Calculated properties

Task: estimate the MACE-MPA-0 (machine-learned potential) result for Fe3Co4 (I4/mmm).
Answer: elastic modulus C44 139.4 GPa, νH 0.296, polycrystalline longitudinal sound velocity 6.384 km/s, transverse elastic wave velocity in the polycrystal 3.437 km/s and θD from the mean sound velocity 504.8 K

Q: What does GGA-PBEsol give for cadmium incorporated on the silver sublattice (3-fold site) in Ag5Pb2O6 (P-31m) (1-in-10 replacement)?
A: The DOS within ~0.4 eV of EF is 0.157 states/eV per atom.

Task: estimate the SCAN result for a neutral aluminum-site vacancy (site 2 of 3) in GaAl3N4 (P-1) (supercell of 32 atoms).
Answer: cell spin magnetic moment 3 μ_B and maximum local spin moment 0.373 μ_B

Q: What does DFT-LDA give for Rh3Ni5 (Cmmm)?
A: The DOS within ~0.4 eV of EF is 1.885 states/eV per atom, the spin polarisation in the vicinity of the Fermi level is -4.10 % and the maximum local spin moment is 0.180 μ_B.

Task: estimate the SOGGA result for tetragonal strontium hafnate.
Answer: calculated largest energy gap near the Fermi level 4.067 eV and calculated HOMO-LUMO gap 4.067 eV
In the lab, SrHfO3 (cubic perovskite, Pm-3m) shows a band gap of 6.1 eV.

Task: estimate the PET-MAD-S 1.6 (machine-learned potential) result for Nb substituting for Zr (site 1 of 2) in HfZrMoN3 (P-6m2) (1 in 8).
Answer: substitution energy 1.05 eV

Task: estimate the HSE06 hybrid DFT result for the (001) surface of YWN3 (Cmcm) (6.0 Å film).
Answer: surface energy γ 1.03 J/m2

Task: estimate the r2SCAN meta-GGA result for Hf2TiRh2NiAl3 (Amm2).
Answer: DOS within ~0.4 eV of EF 0.467 states/eV per atom

Task: estimate the r2SCAN meta-GGA result for a neutral Si vacancy in ScCu6Si2 (P4/mmm) (36-atom cell, from the pure elements).
Answer: E_f 1.67 eV

Q: What does HISS give for PdAgS4 (P2/c)?
A: The DOS within ~0.4 eV of EF is 0.463 states/eV per atom.

Task: estimate the DFT-LDA result for the (010) facet of zinc diphosphide (ZnP2) (Pna2_1) (10.2 Å thick) (remark: doubtful: it includes the strain energy of another functional's geometry).
Answer: surface energy γ 1.40 J/m2

Q: What does HSE06 hybrid DFT give for neutral interstitial chromium in FrCrN2 (Fd-3m) (supercell of 32 atoms)?
A: The DOS within ~0.4 eV of EF is 0.151 states/eV per atom, the spin polarisation in the vicinity of the Fermi level is 99.92 %, the cell spin magnetic moment is 12 μ_B and the maximum local spin moment is 2.997 μ_B.

Q: What does HSE06 hybrid DFT give for silicon incorporated on the oxygen sublattice (site 3 of 5) in monoclinic yttria (C2/m) (1-in-27 replacement)?
A: The substitution energy is 10.47 eV.

Task: estimate the HSE06 hybrid DFT result for a neutral aluminum-site vacancy (site 1 of 2) in In3AlN4 (Pm) (supercell of 32 atoms).
Answer: average outward displacement of the defect's nearest neighbors 0.371 Å and displacement d_max of the most displaced host atom 0.433 Å

Q: What does r2SCAN meta-GGA give for the (100) facet of FrAlGe (P4/nmm) (10.8 Å thick)?
A: The E_vac − EF is 2.42 eV.

Q: What does HSE06 hybrid DFT give for double perovskite Ca2NiWO6?
A: The maximum local spin moment is 1.755 μ_B.
Experimentally, Ca2NiWO6 (P21/c) has an ordered moment of 1.94 μB (for Ni, 10 K, neutron powder diffraction).